Computed values

CrCo3Tl2Se4 (P-4m2) by rev-vdW-DF2 (remark: doubtful) → unit cell dimension a 3.854 Å, cell parameter along the c axis 13.62 Å, density 7.825 g/cm³, average nearest-neighbor distance 2.548 Å
MnCoPt₃Ni₃ (P-4m2, No. 115), (001) plane strained biaxially by -1.5% by DFT (LDA) → unit cell dimension a 3.566 Å, cell parameter along the c axis 7.487 Å, density 15.26 g/cm³, average nearest-neighbor distance 2.522 Å, shortest Co nearest-neighbour distance 2.522 Å, longest Co–neighbour distance in the first coordination sphere 2.643 Å
berndtite (SnS₂) (P-3m1, No. 164), -3% uniaxial strain parallel to [11-20] by PBE+D3(BJ) → unit cell dimension a 3.662 Å, cell parameter along the c axis 5.856 Å, density 4.549 g/cm³, average nearest-neighbor distance 2.561 Å, shortest Sn nearest-neighbour distance 2.561 Å, longest Sn–neighbour distance in the first coordination sphere 2.599 Å [lab value: unstrained SnS2 (2H, P-3m1): a = 3.647, c = 5.899 Å; unstrained SnS2 (hexagonal, P-3m1): density = 4.5 g/cm³]
Ti₂WMoSi₄ (Pm, No. 6), (001) plane strained biaxially by +3% by DFT-PBE → unit cell dimension a 5.008 Å, length of lattice vector b 4.160 Å, cell parameter along the c axis 5.804 Å, density 6.703 g/cm³, average nearest-neighbor distance 2.573 Å, shortest Mo nearest-neighbour distance 2.566 Å
TaNb₃P₄ (C2, No. 5) by DFT-PBEsol → unit cell dimension a 4.689 Å, length of lattice vector b 11.30 Å, cell parameter along the c axis 4.689 Å, density 7.800 g/cm³, average nearest-neighbor distance 2.515 Å, conventional unit cell angle β 90.18 degrees
LuBa₂Cu₃O₆ (P4/mmm, No. 123) by DFT-r2SCAN → unit cell dimension a 3.823 Å, cell parameter along the c axis 11.93 Å, density 7.014 g/cm³, average nearest-neighbor distance 2.065 Å, shortest Cu nearest-neighbour distance 1.796 Å, longest Cu–neighbour distance in the first coordination sphere 1.919 Å [lab value: a = 3.84, c = 11.841 Å (diffraction)]
RuNi (R-3m, No. 166), (0001) plane strained biaxially by +1% by DFT-PBE → unit cell dimension a 2.646 Å, cell parameter along the c axis 12.54 Å, density 10.47 g/cm³, average nearest-neighbor distance 2.589 Å, shortest Ru nearest-neighbour distance 2.589 Å, longest Ru–neighbour distance in the first coordination sphere 2.646 Å
La₂Sb (I4/mmm, No. 139), (001) plane strained biaxially by -1% by DFT-PBE → unit cell dimension a 4.607 Å, cell parameter along the c axis 18.35 Å, density 6.816 g/cm³, average nearest-neighbor distance 3.318 Å, shortest Sb nearest-neighbour distance 3.349 Å, longest Sb–neighbour distance in the first coordination sphere 3.417 Å [lab value: unstrained La2Sb (I4/mmm): a = 4.629, c = 18.098 Å (diffraction), density = 6.87 g/cm³ (298 K, X-ray density)]